Simulation summary

When ordered HfTe₀.₂₅Se₀.₇₅ [C2, No. 5] is calculated with HSE06 hybrid DFT, the theoretical band-gap energy is 0.0 eV.
We ran PET-OMat-S (machine-learned potential) on Na2Mg2SbAs [P4mm] (1 + 1 superlattice) and found that its ΔH_f is -0.6 eV per atom.
When Ba₂PI [P-3m1, No. 164] is calculated with DFT (PBEsol), the lowest zone-centre optic mode frequency (negative when imaginary) is 51.11 1/cm, the relative permittivity ε_r (electronic contribution, averaged over directions) is 6.194 and the static refractive index n(0) averaged over directions is 2.489.
When Be₂Hg₄TeSe₅ [Cm, No. 8] (-4.5% isotropic strain within the (001) plane) is calculated with PET-OMAD-S+D3(BJ) (machine-learned potential), the lowest zone-centre optic mode frequency (negative when imaginary) is 21.18 1/cm.
We ran SCAN on ordered Zn₀.₅Cd₀.₅Se [P4/mmm, No. 123] (remark: doubtful: it includes the strain energy of another functional's geometry) and found that its ΔH_f is -0.5 eV per atom.
We ran r2SCAN meta-GGA on Ba4Si2Se7S [Pm] and found that its atomic volume is 30 Å^3/atom.
When Ca4CdTe5 [I4/mmm] is calculated with HSE06 hybrid DFT, the theoretical band-gap energy is 1.2 eV.
When MgCuF₄ [P2₁/c, No. 14] is calculated with SevenNet-l3i5 (machine-learned potential), the lowest zone-centre optic mode frequency (negative when imaginary) is 71.83 1/cm.
We ran r2SCAN meta-GGA on InGaSSe₂ [Cc, No. 9] (-1% isotropic strain within the (010) plane) and found that its static k value is 11.
We ran r2SCAN+SOC on YZrIr₂Al [I-4m2, No. 119] (ε_[001] = -2.4%, uniaxial) (remark: doubtful) and found that its strain-induced change in total energy is 4.903 meV/atom.
When Al₄NAsSb₂ [R3m, No. 160] is calculated with DFT (PBEsol), the lowest zone-centre optic mode frequency (negative when imaginary) is -59.61 1/cm.
We ran DFT (PBEsol) on chalcopyrite magnesium germanium phosphide (remark: doubtful) and found that its relative permittivity ε_r (electronic contribution, averaged over directions) is 9.734 and its static refractive index n(0) averaged over directions is 3.120.
We ran PET-OMAD-S+D3(BJ) (machine-learned potential) on MgHgS2 [R-3m] and found that its K_0 is 50 GPa.
When TaV₃Ga₄ [Cm, No. 8] is calculated with r2SCAN meta-GGA (remark: doubtful: the cells may differ in a second way, such as a distortion that only some of them made, so their differences needn't come from the stated change), the ω_max(Γ) of the simulation cell is 298.3 1/cm.
When BaPbW₂O₆ [Fm-3m, No. 225] is calculated with r2SCAN meta-GGA, the electronic density of states near the Fermi level (within about 0.4 eV) is 0.371 states/eV per atom and the ω_max(Γ) of the simulation cell is 656.2 1/cm.
When Sc₂MoAl₂Ga [C2/m, No. 12] (+1.8% shear deformation between [010] and [100]) is calculated with AM05, the electronic density of states near the Fermi level (within about 0.2 eV) is 0.777 states/eV per atom.
When Mg3Sc4Al [P4/mmm] is calculated with rSCAN, the atomic volume is 22 Å^3/atom.
We ran MACE-MPA-0 (machine-learned potential) on MgZrSiO5 [Cc] and found that its ΔH_f is -3.1 eV per atom.
We ran HSE06 hybrid DFT on InAlS2 [C2/c] and found that its atomic volume is 26 Å^3/atom.
When ReB₂ (rhenium diboride) [R-3m, No. 166] is calculated with mBEEF, the atomic volume is 9 Å^3/atom. As measured, ReB2 (P63/mmc) has a volume of 9.08 Å³/atom (diffraction).
We ran MS0 on Mg₂Hg₂TeSe₃ [Fmm2, No. 42] and found that its electron effective mass m* is 0.10 mₑ.
When K₂ZnS₂ [Ibam, No. 72] is calculated with TM, the theoretical band-gap energy is 2.9 eV. Measurements on K2ZnS2 (Ibam) find an optical gap of 3.9 eV (powder, diffuse reflectance).
We ran r2SCAN meta-GGA on Cs5AgCl4 [I4/mmm] (-0.8% uniaxial strain along [001]) and found that its lowest zone-centre optic mode frequency (negative when imaginary) is 14.42 1/cm.
When LuScSe2BrCl [Pmm2] is calculated with vdW-DF, the theoretical E_g^dir is 1.704 eV.